Simulation summary

Experimentally, C20H8S2 (P21/c) at ambient pressure has a volume of 10.75 Å³/atom (173 K, diffraction). Within r2SCAN+D3(BJ)-ATM, C₂₀H₈S₂ (P2₁/c) (at a pressure of 4.5 GPa) is found to have a volume of 8.9 Å³/atom.

Within r2SCAN+D3(BJ), C₁₂H₁₂Cl₄AuN₂ (P1̄) is found to have a volume of 11.6 Å³/atom.